Calculated properties

manganese(II) tungstate (Cmmm), spins alternating (010) planes | DFT (PBEsol) | density: 8.053 g/cm³ | mean distance to the nearest neighbour: 1.928 Å; vs expt.: MnWO4 (huebnerite, P2/c): density = 7.1 g/cm³
cubic rubidium sulphide, at 2 GPa | PBE+D3(BJ) | lowest optical phonon at the zone centre (negative if imaginary): 95.49 cm⁻¹ | mean electronic relative permittivity: 3.266 | long-wavelength refractive index (mean over directions): 1.807 | birefringence (extraordinary less ordinary index): 0.000
triiron nitride (P6322), -2% biaxial strain in the (11-20) plane | DFT (PBEsol) | lattice constant a: 4.532 Å | lattice constant c: 4.179 Å | density: 7.959 g/cm³ | mean distance to the nearest neighbour: 1.861 Å | shortest distance from Fe to its first shell of neighbours: 1.858 Å | longest distance from Fe to its first shell of neighbours: 1.885 Å; vs expt.: unstrained Fe3N (P6322): density = 7.36 g/cm³; unstrained Fe3N (ε, P6322): a = 4.677, c = 4.371 Å
Lu3Fe3Ga8 (Immm) | DFT (PBE) | formation energy: -0.42 eV per atom
half-Heusler LuNiBi | DFT (PBEsol) | lattice constant a: 6.304 Å | density: 11.73 g/cm³ | mean distance to the nearest neighbour: 2.730 Å | shortest distance from Lu to its first shell of neighbours: 2.730 Å | longest distance from Lu to its first shell of neighbours: 2.730 Å; vs expt.: a = 6.34 Å (half-Heusler (MgAgAs type), single crystal, X-ray diffraction)
YScInN3 (P3m1), +1.6% biaxial strain in the (10-10) plane | PBE0 | theoretical band gap: 2.84 eV
magnesium peroxide (I41/amd) | revTPSS (remark: doubtful: it includes the strain energy of another functional's geometry) | energy relative to the Pa-3 structure: 966.6 meV/atom
SiGe (P3m1), -0.5% uniaxial strain along [1-100] | DFT (PBE) | energy relative to the unstrained cell: 0.248 meV/atom | uniaxial stress, positive in tension: -0.715 GPa
GaAlAsSb (P3m1), -1.5% biaxial strain in the (0001) plane | PET-MAD-S 1.6 (machine-learned potential) | energy relative to the unstrained cell: 4.661 meV/atom | mean in-plane stress, positive in tension: -1.951 GPa
W10GeSi5 (Fmm2) | DFT (PBEsol) | density of states within about 0.4 eV of the Fermi level: 0.559 states/eV per atom
HfVO4 (Cmmm) | DFT (PBE) | volume: 11.4 Å³ per atom
cubic rubidium fluorosilicate | DFT (r2SCAN) | theoretical smallest direct gap: 8.286 eV
PdNi6Cu2Sn3 (P-3m1), at 6 GPa | DFT (PBE) | density of states within about 0.4 eV of the Fermi level: 0.569 states/eV per atom
LaYAl2O6 (I-42m), +2.4% uniaxial strain along [110] | DFT (PBEsol) | mean transverse strain: -0.607 %
ScBN2 (Cm) | rev-vdW-DF2 | formation energy: -1.09 eV per atom
Ge4SSe3 (Pm), +2.4% uniaxial strain along [100] | DFT (r2SCAN) | theoretical smallest direct gap: 1.413 eV